DFT results

[r2SCAN meta-GGA] InSb-I, pressure: 4 GPa: theoretical band gap Eg = 0.49 eV [experimental value: InSb (F-43m) at ambient pressure: band gap = 0.16 eV]
[HSE06 hybrid DFT] Cd2SeTe (P4/mmm), at 1.5 GPa: theoretical band gap Eg = 0.00 eV
[GW (G₀W₀@PBE)] cubic BaZrO3 (Pm-3m), on the lattice of PbZrO3: theoretical band gap Eg = 4.68 eV [experimental value: unstrained BaZrO3 (cubic perovskite, Pm-3m): band gap = 5.3 eV]
[DFT (PBEsol)] ScAlO₃ (No. 140): theoretical band gap Eg = 2.75 eV
[PBE0@PBE] Ga₂PCl (No. 187): theoretical band gap Eg = 2.09 eV
[GW (G₀W₀@PBE)] epsilon-MoO₃: theoretical band gap Eg = 3.14 eV [experimental value: MoO3 (orthorhombic alpha-MoO3, Pnma): band gap = 3.2 eV]
[DFT (PBEsol)] MoNbRe₂ (No. 12): theoretical band gap Eg = 0.00 eV
[PBE0@PBE] CdS (No. 186): theoretical band gap Eg = 2.61 eV [experimental value: CdS (hexagonal): band gap = 2.5 eV (direct, bulk)]